At the HSEsol level, löllingite (iron diarsenide) (at 2 gigapascals) (remark: doubtful: the k-points may have missed a band edge, or a crossing of bands) shows a computed Eg (direct) of 1.714 eV.

According to PET-OMat-S (machine-learned potential), RbAgSe (P4/nmm) has a lowest Γ-point phonon frequency excluding acoustic modes (imaginary reported as negative) of 34.05 1/cm.

According to AM05, HgBi2 (P-3m1) has an electronic density of states near the Fermi level (within about 0.4 eV) of 0.419 states/eV per atom and a Γ-point frequency of the computational cell's topmost phonon branch of 102.4 1/cm.

According to DFT (LDA), MoCo5RhGa (Pmmm) (remark: doubtful: it includes the strain energy of another functional's geometry) has a mixing energy relative to MoRh6Ga and MoCo6Ga in the P4/mmm structure of 54.93 meV/atom.

At the revPBE0+SOC level, TlNaCdSnS4 (I-4) shows a volume of 28.5 Å³/atom.

At the vdW-DF3-opt2 level, TiNbVW (F-43m) (remark: without LO-TO splitting) shows an ω_max(Γ) of 238 1/cm.

According to hybrid DFT (HSE06), Li3Ti3Ir3Sn2Si (Imm2) has a computed band-gap energy of 1.74 eV.

According to DFT (r2SCAN), Pb2HfO4 (P42/mbc) has a hole effective mass (harmonic mean over directions) of 0.999 m_e.

According to TM, ScTiB4 (P6/mmm) (1 + 1 superlattice) has a volume of 9.1 Å³/atom.

According to DFT (r2SCAN), KAu2SbSe4 (I-42m) (remark: doubtful: it relaxed to a cell whose proportions differ from the given one's by over 8%; without LO-TO splitting) has an ω_max(Γ) of 230 1/cm.

At the hybrid DFT (HSE06) level, NiSn (P213) shows a lowest Γ-point phonon frequency excluding acoustic modes (imaginary reported as negative) of 68.89 1/cm.

According to DFT (PBEsol), InGaAl3Sb5 (R3m) has a volume of 30.1 Å³/atom.

At the DFT (LDA) level, CsNaNb2O6 (Pm) (remark: doubtful) shows a conduction-band effective mass of 0.47 m_e.

At the DFT (PBEsol) level, 2H-silicon carbide (P63mc) (under uniaxial strain of -0.5% in the [11-20] direction) shows a volume of 10.3 Å³/atom. Measurements on unstrained SiC (P63mc) find a volume of 10.34 Å³/atom (diffraction).

According to MACE-MPA-0 (machine-learned potential), BaSrHf3Se8 (Cm) has a compression modulus of 40 GPa.

At the hybrid DFT (HSE06) level, YMn2GeSi (I4mm) shows a magnetization M of 1.58 μB per atom.

According to MS0, YPtP (P-6m2) has an electronic density of states near the Fermi level (within about 0.2 eV) of 0.350 states/eV per atom and an average Fermi velocity of 5.902 10⁵ m/s.

According to DFT (LDA), YLuTa2O8 (C2) has a hole effective mass (harmonic mean over directions) of 1.782 m_e.

At the DFT (r2SCAN) level, PdNi2Al (P4/mmm) (at 2.5 GPa) (remark: without LO-TO splitting) shows an ω_max(Γ) of 316 1/cm.

According to DFT (r2SCAN), Ni2Li (P-3m1) has a volume of 11.0 Å³/atom.

According to DFT (r2SCAN), MnGa (P213) (at 5 GPa) has a lowest Γ-point phonon frequency excluding acoustic modes (imaginary reported as negative) of 68.02 1/cm.

At the SCAN level, magnesium zirconate (R3c) shows a computed band-gap energy of 5.35 eV.

According to DFT (PBEsol), GePbCSn (Cc) (at 5 gigapascals) has a volume of 21.4 Å³/atom.

At the DFT (r2SCAN) level, Rb2Na2MgZn3As4 (Fmm2) (at 4.5 gigapascals) shows a computed band-gap energy of 0.95 eV.